compound	space group	functional	remark	result	lab value
Sr3Al2O5Cl2	P212121	HSE06	-	theoretical min. direct gap 5.87 eV; theoretical band gap including spin-orbit coupling 5.87 eV	-
rhombohedral InSmBa3S6	R-3c	HSE06	4f levels left out	theoretical min. direct gap 3.52 eV	-
C4H12Cl2CuN20	P4nc	HSE06	-	theoretical min. direct gap 3.75 eV	-
trigonal AlAgS2	P3m1	HSE06	-	theoretical min. direct gap 2.94 eV; theoretical band gap including spin-orbit coupling 2.84 eV	AlAgS2 (I-42d): band gap = 3.13 eV (single crystal, room-temperature gap); AlAgS2 (chalcopyrite, I-42d): band gap = 3.13 eV
triclinic C18H18SiSn	P-1	HSE06	-	theoretical min. direct gap 5.03 eV; theoretical band gap including spin-orbit coupling 4.99 eV; theoretical direct band gap with SOC 5.02 eV	-
monoclinic C5H7Br3N2	P21/c	HSE06	-	theoretical min. direct gap 5.15 eV; theoretical band gap including spin-orbit coupling 5.10 eV	-
trigonal TiPuBaO6	P-31c	HSE06	-	theoretical min. direct gap 2.59 eV	-
chalconatronite (Na2Cu(CO3)2·3H2O)	-	HSE06	-	theoretical min. direct gap 4.27 eV	-
triclinic CoCuK2Cl6	P-1	HSE06	-	theoretical min. direct gap 2.50 eV	-
spessartine garnet Al2Mn3Si3O12	-	HSE06	-	theoretical min. direct gap 5.44 eV	-
trigonal TiNpI6	P-31m	HSE06	-	theoretical min. direct gap 2.22 eV	-
tetragonal TcLi2NaO4	I-42m	HSE06	-	theoretical min. direct gap 3.12 eV	-